Calculated properties

hexagonal Ir₃Mo in P-6m2, no. 187; DFT-PBEsol; theoretical band gap: 0.00 eV
rhombohedral ordered W₀.₆₂₅Mo₀.₃₇₅ in R32, no. 155; DFT-PBEsol; lattice constant a: 7.100 Å; lattice constant c: 8.692 Å; density: 15.85 g/cm³; mean distance to the nearest neighbour: 2.583 Å
delta-tungsten mononitride in P-6m2, no. 187; MACE-MPA-0 (machine-learned potential); volume: 9.8 Å³/atom; vs lab value: volume = 10.23 Å³/atom (diffraction)
trigonal C₂SiZr in P3m1, no. 156; TPSS; energy of formation: -0.10 eV/atom
hexagonal tantalum disilicide; DFT-PBEsol; theoretical band gap: 0.00 eV; vs lab value: band gap = 0 eV (a metal, no gap)
oldhamite (calcium sulphide), at 2 GPa; GW (G0W0 from LDA); theoretical smallest direct gap: 4.933 eV; vs lab value: CaS (NaCl structure, Fm-3m) at ambient pressure: smallest direct gap = 5.34 eV (2 K, at X)
layered perovskite distrontium titanate, ε_biax = -3% in the (001) plane, all other strains zero; WC; theoretical band gap: 2.14 eV; vs lab value: unstrained Sr2TiO4 (I4/mmm): band gap = 3.25 eV (powder, photoelectrochemical photocurrent spectrum)
zinc-blende CdSe in F-43m; PBEsol on HSE06 bands + SOC; electron mobility at 300 K (mean over directions): 751.3 cm²/(V s); electron mobility at 300 K (in the strained plane, on average): 751.3 cm²/(V s); electron mobility at 300 K (normal to the strained plane): 751.3 cm²/(V s); hole mobility at 300 K (mean over directions): 50.31 cm²/(V s); hole mobility at 300 K (in the strained plane, on average): 50.31 cm²/(V s); hole mobility at 300 K (normal to the strained plane): 50.31 cm²/(V s); vs lab value: electron mobility = 500 cm²/(V s) (β, single crystal, 300 K, largest measured, nearly pure), hole mobility = 10 cm²/(V s) (zincblende, intrinsic)
tetragonal STe₂Zn₃ in I-4m2, no. 119; PET-OMAD-S (machine-learned potential) (remark: without LO-TO splitting); top optical phonon: 265 cm-1
CsCl-type CsBr in Pm-3m; DFT-PBEsol; mean electron mass: 0.30 m_e
cubic BaPb₃Se₄ in Pm-3m, no. 221; WC; mean electron mass: 0.12 m_e
L10 titanium monoaluminide; revPBE; theoretical band gap: 0.00 eV; vs lab value: TiAl (phase not stated): band gap = 0 eV (metallic, no gap)
rocksalt tin antimonide; PET-OMat-S (machine-learned potential); longitudinal speed of sound in a polycrystal: 3.483 km/s; transverse speed of sound in a polycrystal: 1.932 km/s; elastic Debye temperature: 207.4 K; vs lab value: SnSb (rhombohedral, incommensurately modulated superlattice, R-3m): Debye temperature = 208 K (calorimetric, specific heat)
alpha-titanium, (0001) plane strained biaxially by -1.2%; DFT-PBEsol; phonon-limited resistivity at 300 K: 45.0 μΩ cm; vs lab value: unstrained Ti (P63/mmc): resistivity = 42 μΩ cm (bulk)
TaNbN2 in Pmm2; DFT (LDA); theoretical band gap: 0.00 eV
hcp lutecium; DFT-r2SCAN; phonon-limited resistivity at 300 K: 51.5 μΩ cm; vs lab value: resistivity = 58.2 μΩ cm (polycrystal, 295 K, handbook value)
rutile osmium(IV) oxide; DFT-PBEsol; bulk modulus: 315 GPa
half-Heusler GeHfPt in F-43m, no. 216; MACE-MPA-0 (machine-learned potential); shear modulus (Hill average): 52.47 GPa; Young's modulus (Hill average): 142.2 GPa; elastic constant C11: 206.0 GPa; elastic constant C12: 142.4 GPa; elastic constant C44: 73.42 GPa; Poisson's ratio (Hill average): 0.355
delafossite copper(I) gallium oxide; DFT-PBEsol (remark: without LO-TO splitting); top optical phonon: 705 cm-1; vs lab value: highest zone-centre phonon = 729 cm⁻¹ (rhombohedral delafossite, Raman spectroscopy)
tetragonal AlAs₂In₂P in I-4m2, no. 119; PET-OMAD-S (machine-learned potential); elastic constant C44: 38.69 GPa; Poisson's ratio (Hill average): 0.295; Vickers hardness (empirical estimate): 4.408 GPa; longitudinal speed of sound in a polycrystal: 4.593 km/s; transverse speed of sound in a polycrystal: 2.475 km/s; elastic Debye temperature: 279.8 K
trigonal CuS₂Sc in P3m1, no. 156; revPBE; volume: 18.9 Å³/atom; vs lab value: volume = 18.40 Å³/atom (diffraction)
hexagonal N₂TaV in P-6m2, no. 187; rVV10; volume: 10.1 Å³/atom
cubic MgO (magnesia) in Fm-3m, no. 225, [001]–[110] shear strain: +3%; DFT-r2SCAN; mean electron mass: 0.37 m_e
hexagonal IrRu in P-6m2, no. 187; vdW-DF-cx; energy of formation: -0.04 eV/atom
Ag2S in Pn-3m; DFT-PBEsol (remark: without LO-TO splitting); top optical phonon: 380 cm-1
cubic LaS₄Y₃ in Pm-3m, no. 221; DFT-PBEsol; theoretical band gap: 0.00 eV
zincblende indium(III) phosphide in F-43m, no. 216, at 4 GPa; GFN1-xTB (tight binding); volume: 25.3 Å³/atom; vs lab value: InP (F-43m) at ambient pressure: volume = 25.27 Å³/atom (diffraction)
cubic Li₃Sb (trilithium antimonide) in Fm-3m, no. 225, [001]–[110] shear strain: +3.6%; DFT-r2SCAN; hole mass (harmonic mean over directions): 0.308 m_e; energy relative to the unstrained cell: 3.786 meV/atom; shear stress: 1.896 GPa
trigonal InN₃Y₂ in P-3m1, no. 164, same cell size and shape as Sc₂InN₃; SCAN; hole mass (harmonic mean over directions): 0.408 m_e
β-Sn in I41/amd, +0.8% biaxial strain in the (001) plane; DFT-PBEsol; strain normal to the (001) plane: -0.881 %
tetragonal Al₂N₃Sc in I-4m2, no. 119; DFT-PBEsol; birefringence (extraordinary less ordinary index): 0.033
TiO2(B) in C2/m; DFT-PBEsol; bulk modulus: 195 GPa; vs lab value: TiO2 (rutile, P42/mnm): bulk modulus = 216 GPa